Calculated properties

Formula & Space group & Case & observed & Theory & Remark & Result \\
\hline
NaTl-type CdLi & - & (111) face, 3.8 Å film & - & BLYP & - & vacuum work function 3.27 eV \\
Ga₇InN₈ & P3m1, #156 & neutral point defect In_{Ga} (site 7 of 7), 48-atom cell & - & HSE06@PBE & - & theoretical widest band gap in the vicinity of the Fermi level 2.077 eV; theoretical energy of the lowest unoccupied state relative to the highest occupied state 2.077 eV \\
CeB₆ & Pm3̄m, #221 & (111) face, 4.7 Å film & - & PBEsol & - & average nearest-neighbor distance 1.790 Å; z_max − z_min of the slab's atomic positions 3.131 Å; minimum nearest-neighbour distance 1.621 Å \\
Rb2MnS2 & Ibam & - & a = 7.119, b = 13.14, c = 6.295 Å (diffraction, on the paper's own axes) & r2SCAN & not the ground state & a-axis lattice constant 7.083 Å; length of lattice vector b 13.24 Å; unit-cell parameter c 6.393 Å \\
Cu₂NF & P4̄m2, #115 & point defect O_{N}, 1 in 8 & - & PBEsol & - & substitution energy -2.22 eV \\
GaAs & P3m1, #156 & - & GaAs (F-43m): band gap = 1.4 eV (300 K) & HSE03 & - & theoretical widest band gap in the vicinity of the Fermi level 0.855 eV; theoretical energy of the lowest unoccupied state relative to the highest occupied state 0.855 eV \\
NiCuAl2 & P4/mmm & (110) surface, 4.1 Å film & - & LDA & doubtful: it includes the strain energy of another functional's geometry & γ_surf 1.65 J m⁻² \\
Al₂PAs & R3m, #160 & neutral point defect Vac_{As}, under +1.2% of biaxial strain in the (0001) plane ({111} on the underlying cubic axes), 28-atom cell, from the pure elements & - & PBEsol & - & E_f 4.10 eV \\
RuAlSc₂ & P4/mmm, #123 & - & - & PBEsol & - & V/N 17.2 Å^3/atom \\
TaTlS₃ & Pnma, #62 & (010) face, 3.5 Å film & - & PBEsol & - & γ_surf 0.31 J m⁻² \\
AlGa₂NP₂ & - & (010)-oriented slab, about 7 Å thick (on the ordered crystal's own axes), with As for the outermost P & - & PBE & - & IP 5.42 eV \\
Cu₂RhZr₃ & Cmmm, #65 & (100) face, 4.5 Å film & - & PBE & - & theoretical band gap 0.00 eV \\
InZnScO₄ & R3m, #160 & neutral point defect Vac_{In}, 28-atom cell & - & r2SCAN & - & average outward breathing displacement of the defect's nearest neighbours 0.276 Å; maximum host-atom displacement 0.379 Å \\
BiK₃O₃ & P2₁3, #198 & - & - & MACE-MPA-0 (machine-learned potential) & - & bulk modulus K 23 GPa \\
SiGeC₂ & P4/mmm, #123 & - & - & PBE & - & electronic density of states near the Fermi level (within about 0.4 eV) 0.269 states/eV per atom \\
CrWN₂ & I4mm, #107 & (110) face, 7.8 Å film & - & SevenNet-l3i5 (machine-learned potential) & - & γ_surf 1.67 J m⁻² \\
rhombohedral AlLaO₃ & - & neutral point defect Vac_{O}, 40-atom cell & undoped AlLaO3 (perovskite, R-3c): band gap = 5.6 eV & PBEsol & - & theoretical widest band gap in the vicinity of the Fermi level 2.177 eV; theoretical energy of the lowest unoccupied state relative to the highest occupied state 1.444 eV \\
NiSi₃P₄ & Fmm2, #42 & point defect As_{Si} (site 2 of 2), under +0.75% of biaxial strain in the (110) plane, 1 in 12 & - & PBE & doubtful: it includes the strain energy of another functional's geometry & substitution energy 1.66 eV \\
W₂NbTaSi₈ & Cmm2, #35 & (010) face, 12.0 Å film & - & PET-OMat-S (machine-learned potential) & - & γ_surf 2.03 J m⁻² \\
NbTaC₂ & P6̄m2, #187 & - & - & PBEsol & - & electronic density of states near the Fermi level (within about 0.2 eV) 0.422 states/eV per atom; ⟨v_F⟩ 6.315 10⁵ m/s \\
Sc2AlIn3N6 & Cm & - & - & r2SCAN & - & Hill shear modulus 57.24 GPa; Hill-averaged Young's modulus 152.6 GPa; Γ-point frequency of the computational cell's topmost phonon branch 642.9 cm-1; energy relative to the composition-weighted average of ScInN₂ and AlInN₂ in their R3m forms -0.250 meV/atom; Hill-averaged Poisson ratio 0.333; polycrystalline longitudinal elastic wave velocity v_l 6.569 km s⁻¹ \\
chalcopyrite-type LiPN₂ & - & (110) face, 9.7 Å film & - & PET-OMat-S+D3(BJ) (machine-learned potential) & - & γ_surf 2.39 J m⁻² \\
bronze-phase TiO₂ & - & (100) face, 17.3 Å film & TiO2 (rutile, P42/mnm): electron affinity = 3.9 eV (approximate) & PBEsol & - & electron affinity 4.78 eV \\
LaIn3 & Pm-3m & (111) surface, 5.5 Å film & - & PBE & - & vacuum work function 3.36 eV \\